- SnCSi$_6$ (P$\bar{4}$2m, #111), +0.75% axial strain in the [001] direction: GGA-PBE V/N 19.1 A^3/atom
- Zr3Mn (P4/mmm): GGA-PBE V/N 19.6 A^3/atom
- Rh$_5$Gd$_2$B$_4$ (Fmmm, #69): PBE+U V/N 13.8 A^3/atom
- Ti$_3$ZrHf$_2$N$_6$ (Cm, #8): rev-vdW-DF2 V/N 10.8 A^3/atom
- ZnSe, under biaxial strain of -1.5% in the (110) plane: GGA-PBE V/N 23.1 A^3/atom; vs experimental value: unstrained ZnSe (F-43m): volume = 22.55 Å³/atom (diffraction)
- ordered Sn$_{0.25}$Ge$_{0.5625}$Si$_{0.1875}$ (P3m1, #156), +1.5% axial strain in the [0001] direction: PET-OMAD-S (machine-learned potential) V/N 25.2 A^3/atom
- BaAgAs (P63/mmc): GGA-PBEsol V/N 26.9 A^3/atom; vs experimental value: volume = 27.32 Å³/atom (diffraction)
- WTaC$_2$ (R$\bar{3}$m, #166), under biaxial strain of -3% in the (10$\bar{1}$0) plane: GGA-PBE V/N 10.5 A^3/atom
- Ni3Cu3Sn2 (Amm2), -2.4% biaxial strain in the (100) plane: MACE-MPA-0 (machine-learned potential) V/N 13.3 A^3/atom
- Sc$_2$MgC$_2$ (P$\bar{6}$m2, #187), under biaxial strain of +0.5% in the (0001) plane: AM05 V/N 15.5 A^3/atom
- CuLaOS (P4/nmm, #129): WC V/N 16.4 A^3/atom; vs experimental value: volume = 17.00 Å³/atom (diffraction)
- B1 InAs, -1.6% axial strain in the [110] direction: GGA-PBEsol V/N 22.5 A^3/atom; vs experimental value: unstrained InAs (F-43m): volume = 27.79 Å³/atom (diffraction)
- GaPd$_5$As (P4/mmm, #123), -1% axial strain in the [110] direction: SevenNet-l3i5 (machine-learned potential) V/N 15.9 A^3/atom
- Fe2Co3PtNi6 (Pm), +1% biaxial strain in the (010) plane: EAM (force field) V/N 11.3 A^3/atom
- Mo$_4$TaTi (P2/m, #10), under biaxial strain of -1.5% in the (001) plane: r²SCAN V/N 15.8 A^3/atom
- Hf$_3$SnO$_8$ (P3m1, #156), under biaxial strain of +1.6% in the (0001) plane: LDA V/N 29.3 A^3/atom